Calculated properties

With r2SCAN+rVV10, we obtain for In4AsP3 (space group Pmn21) a volume of 26.1 Å³/atom.
Calculations on Hf2Zr5InC6Bi (space group P3m1) with r2SCAN yield a volume of 15.3 Å³/atom.
With r2SCAN+rVV10, we obtain for Ra2N (space group R-3m) a volume of 38.1 Å³/atom.
With r2SCAN, we obtain for Zr3InN (space group Pm-3m) a volume of 18.3 Å³/atom.
Calculations on Y4Os2N (space group Fd-3m) with r2SCAN yield a volume of 19.6 Å³/atom.
Calculations on MgRuS2 (space group P-3m1) with r2SCAN yield a volume of 16.1 Å³/atom.
With r2SCAN, we obtain for Hf2ZnSnSb2 (space group P-4m2) a volume of 22.2 Å³/atom.
Calculations on CaGaN (space group P4/nmm) with r2SCAN yield a volume of 15.9 Å³/atom. As measured, it has a volume of 16.05 Å³/atom (diffraction).
With r2SCAN, we obtain for YAlN2 (space group Pnma) a volume of 12.0 Å³/atom.
Calculations on MoIn31Sn15SbTe16 (space group P1) with r2SCAN+rVV10 yield a volume of 35.7 Å³/atom.
Calculations on BaLaPd2 (space group Amm2) with r2SCAN yield a volume of 28.4 Å³/atom.
With r2SCAN, we obtain for lead dioxide (PbO2) (space group P2_1/c) a volume of 13.8 Å³/atom. In the lab, PbO2 (P42/mnm) shows a volume of 13.87 Å³/atom (diffraction).
With LDA, we obtain for Sc2ZrWRu4 (space group R-3m) a volume of 15.3 Å³/atom.
Calculations on IrAlSi (space group Amm2) with r2SCAN yield a volume of 14.5 Å³/atom.
With r2SCAN, we obtain for Ta3Pd5Te2 (space group Amm2) a volume of 19.9 Å³/atom.
With r2SCAN, we obtain for Ag3PSe4 (space group Pmn2_1) a volume of 24.4 Å³/atom.